First-principles data

According to rSCAN, AlPtZr (space group P6̄2m, hexagonal) (remark: doubtful: it relaxed to a cell whose proportions differ from the given one's by over 8%) has a volume of 17.7 Å³ per atom.

At the r2SCAN+SOC level, GaInV₁₀ (space group C2/m, monoclinic) shows a density of states within about 0.4 eV of the Fermi level of 0.902 states/eV per atom.

At the DFT-r2SCAN level, RhFe₂Mo (space group I4/mmm, tetragonal) (remark: doubtful; without LO-TO splitting) shows a highest zone-center phonon of 257 cm⁻¹.

At the HSEsol level, Rh₃HfTi₂ (space group P4/mmm, tetragonal) shows a calculated band gap of 0.00 eV.

According to PET-OMAD-S+D3(BJ) (machine-learned potential), Hg₂CdMgSe₄ (space group P3m1, trigonal) has a volume of 27.1 Å³ per atom.

At the DFT-PBEsol level, MgCd₄SeTe₄ (space group R3m, rhombohedral) shows a lowest optical phonon at the zone centre (negative if imaginary) of 20.56 cm⁻¹, a mean lattice thermal conductivity at 300 K of 4.023 W/(m K), a lattice thermal conductivity across the c axis at 300 K of 4.263 W/(m K) and a mean lattice thermal conductivity at 300 K with a single isotope of each element of 4.087 W/(m K).

According to DFT-r2SCAN, Li₅PS (space group P4/mmm, tetragonal) (-0.8% [001] uniaxial strain) has a volume of 14.1 Å³ per atom.

At the SevenNet-l3i5 (machine-learned potential) level, LaNi2Sn (space group R-3m) shows a lowest optical phonon at the zone centre (negative if imaginary) of 67.62 cm⁻¹.

At the HISS level, VSb2 (space group I4/mcm) shows a volume of 19.3 Å³ per atom. In experiments on VSb2 (I4/mcm), the volume is 20.18 Å³/atom (293 K, diffraction).

At the BEEF-vdW level, Sn₂CdPbSe₄ (space group P2/m, monoclinic) shows a lowest optical phonon at the zone centre (negative if imaginary) of -26.44 cm⁻¹.

According to PET-MAD-S 1.6 (machine-learned potential), LaRhP (space group I41md) has a formation energy of -1.41 eV per atom.

According to DFT-r2SCAN, CuAuK₂S₂ (space group C2/m, monoclinic) (remark: without LO-TO splitting) has a highest zone-center phonon of 398 cm⁻¹.

At the CHGNet 0.3.0 (machine-learned potential) level, Ni₂DyO₆ (space group P3̄1m, trigonal) shows an elastic constant C44 of 68.60 GPa, a Poisson's ratio (Hill average) of 0.337, a longitudinal speed of sound in a polycrystal of 5.214 km/s, a transverse speed of sound in a polycrystal of 2.585 km/s and an elastic Debye temperature of 386.6 K.

At the DFT-r2SCAN level, SnPd₂Li (space group Fm3̄m, cubic) shows a volume of 15.6 Å³ per atom. Experiment gives it a volume of 15.36 Å³/atom (diffraction).

At the DFT-HSE06 level, Pb₄RbCs₃I₁₂ (space group Pm, monoclinic) (remark: doubtful: it includes the strain energy of another functional's geometry) shows an energy of mixing from CsPbI3 and RbPbI3 in the Pnma structure of -0.092 meV/atom.

At the DFT-PBEsol level, PtMo₃Nb₄ (space group Pmmm, orthorhombic) shows a density of states within about 0.2 eV of the Fermi level of 0.721 states/eV per atom.

At the DFT-r2SCAN level, MgCa₃PAsI₂ (space group Pm, monoclinic) shows a longitudinal speed of sound in a polycrystal of 4.087 km/s, a transverse speed of sound in a polycrystal of 2.385 km/s and an elastic Debye temperature of 254.8 K.

At the DFT-r2SCAN level, GaN (space group P6₃/mmc, hexagonal) shows a volume of 9.6 Å³ per atom. As measured, GaN (P63mc) has a volume of 11.52 Å³/atom (diffraction).

At the DFT-HSE06 level, Pt₃S₈ (space group R3̄, rhombohedral) shows a formation energy of -0.13 eV per atom.

At the DFT-PBEsol level, Ag2ZnSnS4 (space group I-42m) (-1% biaxial strain in the (110) plane) shows a volume of 22.0 Å³ per atom.

According to WC, BaSrMo2O8 (space group I-4m2) has an electron effective mass of 1.16 electron masses.

At the DFT-HSE06 level, TaCo2Cu (space group Immm) shows a calculated band gap of 0.00 eV.

At the rev-vdW-DF2 level, RhLa₂ (space group P3̄m1, trigonal) (remark: without LO-TO splitting) shows a highest zone-center phonon of 138 cm⁻¹.

At the DFT-r2SCAN level, PdMg₂O₄ (space group Cmmm, orthorhombic) shows a formation energy of -1.95 eV per atom.

At the HSE12+SOC level, ZrCs₂Cl₆ (space group P3̄m1, trigonal) (+1% [11̄00] uniaxial strain) shows a lowest optical phonon at the zone centre (negative if imaginary) of 34.96 cm⁻¹.

According to DD-RSH-CAM, SnLa₂MgO₆ (space group R3̄, rhombohedral) has a calculated smallest direct gap of 7.326 eV.

At the WC level, Ba3SrBe2As4 (space group Cm) (remark: doubtful: it includes the strain energy of another functional's geometry) shows an energy of mixing from Sr2BeAs2 and Ba2BeAs2 in the Cmc21 structure of 7.721 meV/atom.

At the DFT-HSE06 level, SnHfO₄ (space group C2/m, monoclinic) shows a calculated smallest direct gap of 4.857 eV.

At the DFT-PBEsol level, PtSi (space group P4/nmm, tetragonal) shows a formation energy of -0.69 eV per atom. In the lab, PtSi (Pnma) shows a formation enthalpy of -120 kJ/mol (298.15 K).

According to DFT-PBEsol, FeCo₂MnN (space group P4/mmm, tetragonal) (remark: without LO-TO splitting) has a highest zone-center phonon of 624 cm⁻¹.

According to PET-OMAD-S (machine-learned potential), Cu₄Ni (space group I4/m, tetragonal) ((001)-plane biaxial strain: +1.2%) (remark: without LO-TO splitting) has a highest zone-center phonon of 237 cm⁻¹.

At the DFT (LDA) level, body-centered tetragonal In (-1% [001] uniaxial strain) shows a density of states within about 0.2 eV of the Fermi level of 0.442 states/eV per atom, a mean Fermi velocity of 14.78 10⁵ m/s, a Drude plasma energy (mean over directions) of 10.31 eV, a Drude plasma energy (in the basal plane) of 10.23 eV, a Drude plasma energy (along c) of 10.47 eV and a resistivity times mean free path, ρλ (mean over directions) of 7.331 10⁻¹⁶ Ω m². Experiment gives unstrained In (I4/mmm) a plasma energy of 10.9 eV (unrestricted Drude plus two-Lorentz fit).